Computed values

Cu3Au-type MnPt₃, at a pressure of 3 GPa; PBE; net magnetization 1.07 μB/atom; vs measured: MnPt3 (Cu3Au type, Pm-3m) at ambient pressure: saturation moment per atom 1.03 μB (77 K)
Sc₂PbS₄ [Pnma], +2.4% biaxial strain parallel to (001), zero out-of-plane strain; PBEsol; average nearest-neighbor distance ⟨d_NN⟩ 2.629 Å; distance from sulfur to the closest atom in its first coordination shell 2.542 Å; largest S–ligand distance in the first coordination shell 2.686 Å
InGaS₃ [R3c], +3% biaxial strain parallel to (0001), zero out-of-plane strain; SevenNet-l3i5+D3(BJ) (machine-learned potential); energy relative to the unstrained structure 20.27 meV per atom; average in-plane stress (tensile positive) 4.815 GPa
alpha-trimagnesium dibismuthide [P3̄m1]; PBE+D3; volume per atom 27.6 Å³ per atom
galena (PbS) [Fm-3m], at 3 GPa; MACE-MPA-0 (machine-learned potential); volume per atom 25.8 Å³ per atom; vs measured: PbS (Fm-3m) at ambient pressure: volume 26.06 Å³/atom (250 K, diffraction)
SiGe₅N₈ [R3̄m]; HSE06@PBE; calculated minimum direct energy gap 3.374 eV
TiAl₂ [Cmmm], uniaxial strain ∥ [100]: -2.4%; r2SCAN+rVV10; density of states within about 0.2 eV of the Fermi energy 0.384 states/eV per atom
HfGeSn₃S₅Se₅ [P3m1]; PET-OMat-S+D3(BJ) (machine-learned potential); stiffness matrix element C44 8.38 GPa
ScHO₂ [Cmc2₁], at a pressure of 6 GPa; HSE06; calculated band gap 6.26 eV
cubic BAs [F-43m]; revPBE; calculated minimum direct energy gap 3.245 eV; vs measured: smallest direct gap 4.12 eV (298 K, ellipsometry)
TlGaF4 [I-4m2]; PBE; average electron effective mass 0.60 mₑ
Al2PBi [R-3m], +2.4% biaxial strain in the (0001) plane, other dimensions held; PET-MAD-S 1.6 (machine-learned potential); energy relative to the unstrained structure 13.02 meV per atom; average in-plane stress (tensile positive) 4.021 GPa
MgHgSe₂ [P3m1], uniaxial strain ∥ [11̄00]: -1.5%; PW91; volume per atom 28.6 Å³ per atom
Rb₂N₂O₃S₃ [Pm]; revPBE; volume per atom 24.8 Å³ per atom
CoZn₅O₆ [P3m1], (0001) biaxial strain, ε = +2%; PBE; calculated band gap 0.00 eV
WMoSe6 [P4mm]; PET-OMAD-S (machine-learned potential); volume per atom 32.0 Å³ per atom
BaCdBiF [P4/nmm], uniaxial strain ∥ [001]: -1%; LDA (remark: doubtful: the gap is so narrow that the bands may be crossed or inverted); calculated band gap 0.04 eV
HfTi₇Si₈ [Fmmm], (100) biaxial strain, ε = +3%; r²SCAN; calculated band gap 0.00 eV
TiIr₂NiSi₄ [Pm], strained +1.12% in shear between [100] and [010]; PET-OMat-S (machine-learned potential); energy relative to the unstrained structure 0.125 meV per atom; τ 0.254 GPa
ZrNbN₂ [P3m1], strained +0.75% in shear between [11̄00] and [0001]; LDA; density of states at the Fermi level 0.809 states/eV per atom; Fermi velocity averaged over the Fermi surface 2.703 10⁵ m/s; energy relative to the unstrained structure 0.104 meV per atom; τ 0.299 GPa
Fe₂PtPd [P4/mmm], ferromagnetic (100) sheets with alternating magnetization; PBE (remark: doubtful: it includes the strain energy of another functional's geometry); ΔE relative to the FM-initialized calculation 298.2 meV per Fe atom
InAl₂Sb₃ [P3m1]; HSE06; calculated minimum direct energy gap 1.066 eV
In₅PAs₄ [I4̄], uniaxial strain ∥ [100]: -3%; GFN1-xTB (tight binding); volume per atom 27.6 Å³ per atom
CoCu [P3̄m1]; PBE; density of states within about 0.4 eV of the Fermi energy 0.710 states/eV per atom; electron spin polarization in an energy window around E_F -51.33 %; maximum site-projected spin moment 1.616 Bohr magnetons; ΔE relative to the P63/mmc configuration -79.73 meV per atom